With HSE, we obtain for GaBPAs (R3m) (biaxially strained by -1.2% in the ordered crystal's own (0001) plane) a calculated maximum bandgap in the neighbourhood of the Fermi energy of 1.260 eV and a calculated energy gap between occupied and unoccupied states of 1.260 eV.
With GGA-PBEsol, we obtain for a neutral Sc-on-Mo antisite in scandium molybdenum oxide Sc₂MoO₆ (P4₂/mnm) (36-atom cell, chemical potentials of the pure elements) (remark: doubtful) a formation energy E_f of 2.96 eV.
With optB86b-vdW, we obtain for intermetallic Ca₄AuBi₃ (P4/mmm) an electronic density of states near the Fermi level (within about 0.4 eV) of 0.339 states/eV per atom.
Calculations on Ta substituting for Ag in AgAlO2 (Pna21) (1 in 8) with HSE yield a calculated maximum bandgap in the neighbourhood of the Fermi energy of 0.769 eV and a calculated energy gap between occupied and unoccupied states of 0.667 eV. In experiments on undoped AgAlO2 (Pna21), the band gap is 2.83 eV.
With GGA-PBEsol, we obtain for P substituting for S in LiAuS2 (C2/m) (5.56% P) a length of lattice vector b of 3.571 angstrom, a unit-cell edge length c of 6.352 angstrom, an average distance from the dopant site to its 5 nearest neighbors of 2.601 angstrom and a relative change in volume per atom of -0.030 %.
With r²SCAN+SOC, we obtain for intermetallic Mg₈ScPt₆ (R3̄) an electronic density of states near the Fermi level (within about 0.4 eV) of 0.387 states/eV per atom.
Calculations on Cr2WMoN4 (P3m1) with HISS yield an electronic density of states near the Fermi level (within about 0.4 eV) of 0.262 states/eV per atom.
Calculations on Ag substituting for Pd (site 1 of 5) in Pd12CuIn3 (P4/mmm) (1 in 24) with GGA-PBEsol yield an electronic density of states near the Fermi level (within about 0.4 eV) of 0.753 states/eV per atom.